Relaxed structures from a DFT study of interstitial Co in SiC (F-43m)

They can include metastable forms, forms that only their symmetry keeps from distorting, and reference structures, such as a clean host or a free molecule. Many lattices were held, and may come from another functional.

A supercell with the defect (32 C, 1 Co and 32 Si atoms, charge -1), relaxed in r2SCAN:
65
Lattice="0 8.7081 0 -8.7081 0 0 0 0 8.7081" pbc="T T T"
Si -4.354 0 0.011
Si -2.189 2.188 0.011
Si -4.354 4.354 0.001
Si 0 4.354 0.011
Si -6.52 6.52 0.011
Si 0 0 0.057
C -7.61 1.099 1.103
C -3.274 1.094 1.096
C -5.442 3.267 1.089
C -1.094 3.274 1.096
C -7.615 5.435 1.096
C -3.267 5.442 1.089
C -5.435 7.615 1.096
C -1.099 7.609 1.103
Si -6.52 0 2.177
Si -2.189 0 2.177
Si -4.354 2.178 2.177
Si 0 2.189 2.177
Si -6.53 4.354 2.177
Si -2.179 4.354 2.177
Si -4.354 6.53 2.177
Si 0 6.52 2.177
C -5.435 1.094 3.257
C -1.099 1.099 3.25
C -7.615 3.274 3.257
C -3.267 3.267 3.264
C -5.442 5.442 3.264
C -1.094 5.435 3.257
C -7.61 7.609 3.251
C -3.274 7.615 3.257
Si -4.354 0 4.342
Si 0 0 4.296
Si -6.52 2.188 4.343
Si 0 4.354 4.342
Si -2.189 6.52 4.343
Si -2.176 2.176 4.355
Si -4.354 4.354 4.353
Si -6.533 6.532 4.355
C -3.281 1.099 5.432
C -7.556 1.153 5.378
C -5.435 3.274 5.437
C -1.099 3.281 5.432
C -7.61 5.428 5.432
C -3.274 5.435 5.437
C -5.428 7.609 5.432
C -1.153 7.556 5.378
Si -6.474 0 6.531
Si -2.235 0 6.531
Co 0 0.001 6.531
Si -4.354 2.189 6.531
Si 0 2.235 6.531
Si -6.52 4.354 6.531
Si -2.189 4.354 6.531
Si -4.354 6.52 6.531
Si 0 6.474 6.531
C -5.428 1.099 7.63
C -7.61 3.281 7.63
C -3.274 3.274 7.625
C -5.435 5.435 7.625
C -1.099 5.428 7.63
C -3.281 7.609 7.63
C -1.153 1.153 7.684
C -7.556 7.555 7.684
Si -6.533 2.176 8.707
Si -2.176 6.532 8.707

A supercell with the defect (108 C, 1 Co and 108 Si atoms, charge -1), relaxed in r2SCAN:
217
Lattice="0 13.0622 0 -13.0622 0 0 0 0 13.0622" pbc="T T T"
Si -4.356 0.003 0.007
Si -6.53 2.179 0.001
Si -2.19 2.191 0.013
Si -8.708 4.355 0.001
Si -4.36 4.361 0.002
Si -0.002 4.357 0.007
Si -10.883 6.532 0.001
Si -6.531 6.531 0.001
Si -2.178 6.531 0.001
Si -13.06 8.706 0.007
Si -8.702 8.702 0.002
Si -4.354 8.708 0.001
Si -10.871 10.872 0.013
Si -6.531 10.884 0.001
Si -8.706 13.06 0.007
Si 0 0 0.06
C -11.963 1.1 1.106
C -7.616 1.089 1.093
C -3.279 1.095 1.102
C -9.795 3.267 1.09
C -5.446 3.269 1.092
C -1.095 3.279 1.102
C -11.973 5.446 1.093
C -7.619 5.443 1.09
C -3.269 5.446 1.092
C -9.793 7.617 1.092
C -5.443 7.619 1.09
C -1.089 7.616 1.093
C -11.967 9.783 1.102
C -7.616 9.793 1.092
C -3.267 9.795 1.09
C -9.783 11.967 1.102
C -5.446 11.973 1.093
C -1.1 11.962 1.106
Si -6.531 0 2.18
Si -2.184 0.003 2.179
Si -8.708 2.178 2.177
Si -4.36 2.18 2.183
Si -0.002 2.185 2.179
Si -10.884 4.355 2.177
Si -6.532 4.355 2.178
Si -2.179 4.361 2.183
Si -8.707 6.53 2.178
Si -4.355 6.532 2.178
Si 0 6.531 2.18
Si -10.883 8.702 2.183
Si -6.53 8.707 2.178
Si -2.178 8.708 2.177
Si -13.06 10.878 2.179
Si -8.702 10.883 2.183
Si -4.354 10.884 2.177
Si -10.877 13.06 2.179
C -9.792 1.089 3.269
C -5.446 1.09 3.269
C -1.09 1.09 3.266
C -11.973 3.27 3.269
C -7.619 3.267 3.266
C -3.269 3.269 3.269
C -9.795 5.443 3.266
C -5.444 5.443 3.267
C -1.09 5.446 3.269
C -11.972 7.616 3.269
C -7.619 7.619 3.267
C -3.267 7.619 3.266
C -9.793 9.793 3.269
C -5.443 9.795 3.266
C -1.089 9.792 3.269
C -11.972 11.972 3.266
C -7.616 11.972 3.269
C -3.27 11.973 3.269
Si -8.705 0 4.354
Si -4.357 0 4.354
Si 0 0 4.354
Si -10.884 2.179 4.354
Si -6.531 2.178 4.354
Si -2.178 2.179 4.353
Si -8.707 4.355 4.353
Si -4.355 4.355 4.355
Si 0 4.358 4.354
Si -10.884 6.531 4.354
Si -6.531 6.531 4.354
Si -2.178 6.531 4.354
Si -8.707 8.707 4.355
Si -4.355 8.707 4.353
Si 0 8.705 4.354
Si -10.883 10.884 4.353
Si -6.531 10.885 4.354
Si -2.178 10.884 4.354
C -11.972 1.09 5.442
C -7.616 1.09 5.439
C -3.27 1.089 5.439
C -9.793 3.269 5.44
C -5.443 3.267 5.442
C -1.09 3.27 5.439
C -11.972 5.446 5.439
C -7.619 5.443 5.442
C -3.267 5.443 5.442
C -9.795 7.619 5.442
C -5.444 7.619 5.442
C -1.09 7.616 5.439
C -11.973 9.792 5.439
C -7.619 9.795 5.442
C -3.269 9.793 5.439
C -9.792 11.973 5.439
C -5.446 11.972 5.439
C -1.09 11.972 5.442
Si -10.877 0.002 6.529
Si -6.531 0 6.528
Si -13.06 2.185 6.529
Si -8.702 2.179 6.525
Si -4.354 2.178 6.531
Si -10.883 4.361 6.525
Si -6.53 4.355 6.53
Si -2.178 4.355 6.531
Si -8.707 6.532 6.53
Si -4.355 6.53 6.53
Si 0 6.531 6.528
Si -10.884 8.708 6.531
Si -6.532 8.707 6.53
Si -2.179 8.702 6.525
Si -8.708 10.884 6.531
Si -4.36 10.883 6.525
Si -0.002 10.878 6.529
Si -2.184 13.06 6.529
C -9.783 1.094 7.606
C -5.447 1.089 7.615
C -1.1 1.1 7.602
C -11.968 3.279 7.606
C -7.617 3.269 7.616
C -3.267 3.267 7.618
C -9.793 5.445 7.616
C -5.443 5.443 7.618
C -1.09 5.446 7.615
C -11.973 7.616 7.615
C -7.619 7.619 7.618
C -3.269 7.617 7.616
C -9.795 9.795 7.618
C -5.446 9.793 7.616
C -1.095 9.783 7.606
C -11.962 11.962 7.602
C -7.616 11.973 7.615
C -3.279 11.967 7.606
Si 0.001 0.001 8.648
Si -8.706 0.002 8.7
Si -10.871 2.191 8.694
Si -6.531 2.179 8.707
Si -2.175 2.175 8.71
Si -13.06 4.357 8.7
Si -8.702 4.361 8.706
Si -4.354 4.355 8.707
Si -10.884 6.531 8.707
Si -6.531 6.531 8.707
Si -2.178 6.532 8.706
Si -8.708 8.708 8.707
Si -4.36 8.702 8.706
Si -0.002 8.706 8.7
Si -10.887 10.887 8.71
Si -6.53 10.884 8.706
Si -2.19 10.872 8.694
Si -4.356 13.06 8.7
C -11.908 1.154 9.731
C -1.155 11.908 9.733
C -7.619 1.09 9.795
C -3.283 1.1 9.786
C -9.783 3.279 9.791
C -5.447 3.27 9.796
C -1.1 3.283 9.785
C -11.972 5.443 9.795
C -7.616 5.446 9.795
C -3.27 5.446 9.796
C -9.792 7.616 9.796
C -5.446 7.616 9.795
C -1.09 7.619 9.795
C -11.963 9.78 9.786
C -7.616 9.792 9.796
C -3.279 9.783 9.79
C -9.779 11.962 9.785
C -5.443 11.972 9.795
Si -10.825 0.001 10.885
Si -6.531 0 10.885
Si -2.237 0 10.885
Co 0.001 0.001 10.884
Si -8.706 2.185 10.883
Si -4.356 2.185 10.887
Si 0.001 2.237 10.885
Si -10.877 4.357 10.883
Si -6.531 4.358 10.885
Si -2.184 4.357 10.887
Si -8.705 6.531 10.885
Si -4.357 6.531 10.885
Si 0 6.531 10.885
Si -10.877 8.706 10.887
Si -6.531 8.705 10.885
Si -2.184 8.706 10.883
Si 0 10.826 10.885
Si -8.706 10.878 10.887
Si -4.356 10.878 10.883
C -9.779 1.1 11.985
C -5.443 1.09 11.975
C -1.155 1.152 12.04
C -11.962 3.283 11.985
C -7.616 3.27 11.975
C -3.279 3.279 11.98
C -9.792 5.446 11.975
C -5.446 5.446 11.975
C -1.09 5.443 11.975
C -11.972 7.619 11.975
C -7.616 7.616 11.975
C -3.27 7.616 11.975
C -9.783 9.783 11.98
C -5.446 9.792 11.975
C -1.1 9.779 11.985
C -11.91 11.907 12.04
C -7.619 11.972 11.975
C -3.283 11.962 11.985
Si -10.887 2.175 13.06
Si -2.175 10.887 13.06

A supercell with the defect (32 C, 1 Co and 32 Si atoms, charge -1), relaxed in HSE06 with r2SCAN's correction to the forces for the k-mesh:
65
Lattice="0 8.6873 0 -8.6873 0 0 0 0 8.6873" pbc="T T T"
Si -4.342 0.001 0.01
Si -2.182 2.184 0.01
Si -8.686 4.345 0.01
Si -4.342 4.345 0
Si -6.503 6.505 0.01
Si -8.686 0.001 0.052
C -7.592 1.095 1.101
C -3.267 1.09 1.095
C -5.429 3.258 1.088
C -1.092 3.265 1.095
C -7.597 5.421 1.095
C -3.259 5.428 1.087
C -5.422 7.596 1.095
C -1.096 7.591 1.101
Si -6.503 0.001 2.171
Si -2.182 0.001 2.171
Si -8.686 2.184 2.171
Si -4.343 2.174 2.171
Si -6.513 4.345 2.171
Si -2.172 4.345 2.171
Si -8.686 6.506 2.171
Si -4.342 6.515 2.171
C -1.097 1.095 3.244
C -7.592 7.591 3.244
C -5.423 1.09 3.251
C -7.597 3.265 3.251
C -3.259 3.258 3.258
C -5.429 5.428 3.258
C -1.092 5.421 3.25
C -3.266 7.596 3.25
Si -4.343 0.001 4.332
Si 0.001 0.001 4.289
Si -6.504 2.184 4.332
Si -2.169 2.171 4.344
Si -8.686 4.345 4.332
Si -4.343 4.345 4.341
Si -6.516 6.518 4.344
Si -2.182 6.505 4.331
C -7.54 1.147 5.368
C -3.273 1.095 5.42
C -5.423 3.265 5.425
C -1.097 3.272 5.42
C -7.592 5.414 5.42
C -3.266 5.421 5.425
C -1.149 7.538 5.366
C -5.416 7.591 5.42
Si -6.461 0.001 6.515
Si -2.223 0.001 6.514
Co 0 0 6.516
Si -4.343 2.184 6.515
Si 0.001 2.227 6.515
Si -6.503 4.345 6.515
Si -2.182 4.345 6.515
Si -8.686 6.464 6.514
Si -4.342 6.506 6.515
C -5.416 1.095 7.612
C -7.592 3.272 7.612
C -3.266 3.265 7.607
C -5.422 5.421 7.607
C -1.096 5.415 7.612
C -3.272 7.591 7.612
C -1.149 1.15 7.665
C -7.538 7.538 7.665
Si -6.516 2.171 8.685
Si -2.169 6.519 8.684

A supercell with the defect (32 C, 1 Co and 32 Si atoms, charge -1), relaxed in PBEsol with r2SCAN's correction to the forces for the k-mesh:
65
Lattice="0 8.7165 0 -8.7165 0 0 0 0 8.7165" pbc="T T T"
Si -4.357 0.001 0.011
Si -2.189 2.191 0.01
Si -8.715 4.359 0.011
Si -4.357 4.359 0.001
Si -6.526 6.528 0.01
Si -8.715 0.001 0.062
C -7.616 1.1 1.106
C -3.277 1.094 1.098
C -5.448 3.269 1.091
C -1.095 3.275 1.098
C -7.623 5.44 1.098
C -3.27 5.446 1.091
C -5.441 7.621 1.098
C -1.102 7.615 1.106
Si -6.524 0.001 2.178
Si -2.19 0.001 2.178
Si -8.715 2.193 2.178
Si -4.357 2.182 2.178
Si -6.534 4.359 2.178
Si -2.18 4.359 2.178
Si -8.715 6.526 2.178
Si -4.357 6.537 2.178
C -5.441 1.094 3.262
C -1.102 1.1 3.254
C -7.623 3.276 3.262
C -3.271 3.269 3.269
C -5.448 5.446 3.269
C -1.095 5.44 3.262
C -7.616 7.615 3.254
C -3.277 7.621 3.262
Si -8.715 0.002 4.294
Si -4.357 0.001 4.345
Si -6.525 2.191 4.346
Si -8.715 4.36 4.345
Si -2.189 6.528 4.347
Si -2.177 2.179 4.358
Si -4.357 4.36 4.355
Si -6.537 6.54 4.358
C -7.567 1.15 5.388
C -3.285 1.1 5.437
C -5.441 3.276 5.444
C -1.102 3.284 5.437
C -7.616 5.432 5.437
C -3.277 5.44 5.444
C -5.433 7.615 5.437
C -1.151 7.565 5.389
Co -8.716 0.001 6.537
Si -6.473 0.002 6.536
Si -2.241 0.001 6.536
Si -8.715 2.244 6.536
Si -4.357 2.193 6.536
Si -6.524 4.36 6.536
Si -2.19 4.359 6.536
Si -8.715 6.475 6.536
Si -4.357 6.526 6.536
C -5.433 1.1 7.639
C -7.616 3.284 7.639
C -3.277 3.275 7.633
C -5.441 5.44 7.633
C -1.102 5.431 7.639
C -3.285 7.615 7.639
C -1.151 1.149 7.688
C -7.568 7.565 7.688
Si -6.537 2.179 8.714
Si -2.177 6.54 8.714
